{"formula": "Zn2As2O7", "sg": "No. 12", "experiment": "Zn2As2O7 (C2/c): volume 12.13 Å³/atom (240 K, diffraction)", "xc": "PET-MAD-S 1.6 (machine-learned potential)", "volume per atom [Å^3/atom]": 11.8}
{"formula": "CsLiVO3", "sg": "No. 63", "xc": "r2SCAN meta-GGA", "highest spin magnetic moment among all atomic sites [μB]": 1.030}
{"formula": "Sr2NbSnO6", "sg": "P4/mmm", "case": "at 12 GPa", "xc": "DFT (PBEsol)", "density of states at the Fermi energy [states/eV per atom]": 0.407}
{"formula": "IrPtGe2", "sg": "No. 31", "case": "+1.6% (001) biaxial strain, out-of-plane dimension fixed", "xc": "r2SCAN meta-GGA", "average distance from each atom to its closest neighbor [angstrom]": 2.487, "d_min(Ir–first shell) [angstrom]": 2.501, "longest Ir–X distance (X = first-shell neighbor) [angstrom]": 3.144}